rev-vdW-DF2 run on hydrogen bromide phase III finished: volume = 22 Å³ per atom [measured: volume = 23.36 Å³/atom (diffraction)]
WC run on AlCrF6 (R-3) finished: volume = 11 Å³ per atom
PET-MAD-S 1.6 (machine-learned potential) run on BiOF (bismuth oxyfluoride) (R-3m), at 3 GPa finished: volume = 15 Å³ per atom [measured: BiOF (P4/nmm) at ambient pressure: volume = 14.57 Å³/atom (diffraction)]
MACE-MPA-0 (machine-learned potential) run on AgAuPd4Sn4 (Pm) finished: volume = 20 Å³ per atom
hybrid DFT (HSE06) run on Al5Ru2Ta (I4/mmm) finished: volume = 15 Å³ per atom
rMS-RPBEl run on rock-salt cadmium telluride (Fm-3m), +1.6% uniaxial strain parallel to [001] finished: volume = 28 Å³ per atom [measured: unstrained CdTe (F-43m): volume = 34.01 Å³/atom (diffraction)]
DFT (PBEsol) run on Ni9ScY2 (R-3m), at 4.5 GPa finished: volume = 13 Å³ per atom
DFT (PBEsol) run on ordered AlP0.5As0.5 (R3m), -0.8% (10-10) biaxial strain finished: volume = 21 Å³ per atom
DFT (PBEsol) run on Cu2GaInO4 (P-3m1) finished: volume = 12 Å³ per atom
DFT (LDA) run on PdPbI6 (R-3m) finished: volume = 38 Å³ per atom
rVV10 run on AsKSeTe (R3m) finished: volume = 30 Å³ per atom
DFT (PBEsol) run on CoIn2PbO6 (R3) finished: volume = 12 Å³ per atom
DFT (r2SCAN) run on ordered Pd2Al1.5Ga1.5 (P2/c) finished: volume = 16 Å³ per atom
SevenNet-l3i5 (machine-learned potential) run on Pd2Si2TiZr (P-4m2) finished: volume = 18 Å³ per atom
DFT (r2SCAN) run on AlCr5V6 (Immm) finished: volume = 12 Å³ per atom
PET-MAD-S 1.6 (machine-learned potential) run on chalcopyrite CuInS2 (I-42d), +1% uniaxial strain along [100] finished: volume = 21 Å³ per atom [measured: unstrained CuInS2 (I-42d): volume = 21.04 Å³/atom (diffraction)]
DFT (r2SCAN) run on Ga2In2PSb3 (P3m1), at 2 GPa finished: volume = 29 Å³ per atom
HSE06+D3 run on C6H7FO3 (P1), at 2 GPa finished: volume = 8 Å³ per atom [measured: C6H7FO3 (P1) at ambient pressure: volume = 8.39 Å³/atom (150 K, diffraction)]
DFT (PBEsol) run on Rb3S4Ta (I-43m) finished: volume = 32 Å³ per atom
BLYP run on KCN (potassium cyanide) (R3m), at 10 GPa finished: volume = 16 Å³ per atom
DFT (PBEsol) run on B2 CoFe finished: volume = 11 Å³ per atom [measured: volume = 11.66 Å³/atom (diffraction)]
BEEF-vdW run on ordered HgSe0.6Te0.4 (Imm2), at 4 GPa finished: volume = 31 Å³ per atom
DFT (PBEsol) run on W6Ni7 (R-3m) finished: volume = 13 Å³ per atom
GFN1-xTB (tight binding) run on AgCu2I4 (P-42m), -1% biaxial strain in the (110) plane finished: volume = 33 Å³ per atom